First-principles data

| compound | symmetry | system | theory | remark | result | experiment |
|---|---|---|---|---|---|---|
| RbKAl2H8 | Cmmm, no. 65 | - | GGA-PBEsol | - | lowest optical phonon at the zone centre (negative if imaginary) -104.1 cm⁻¹; mean electronic relative permittivity 3.985; long-wavelength refractive index (mean over directions) 1.996 | - |
| MgCr2O4 | I41/amd, no. 141 | - | LDA+U | - | calculated smallest direct gap 2.695 eV | MgCr2O4 (Fd-3m): band gap = 3.1 eV (nanostructure) |
| Li2SiO3 | Cmc21, no. 36 | biaxially strained by -2.4% in the (100) plane, cell otherwise fixed | rigid-ion Morse (force field) | - | energy relative to the unstrained cell 7.948 meV/atom; mean in-plane stress, positive in tension -5.699 GPa | - |
| YLuO3 | P3m1, no. 156 | P3m1 ordering, 17% unlike pairs | vdW-DF-cx | doubtful: it includes the strain energy of another functional's geometry | energy relative to the P3m1 order with 33% unlike pairs 0.338 meV/atom | - |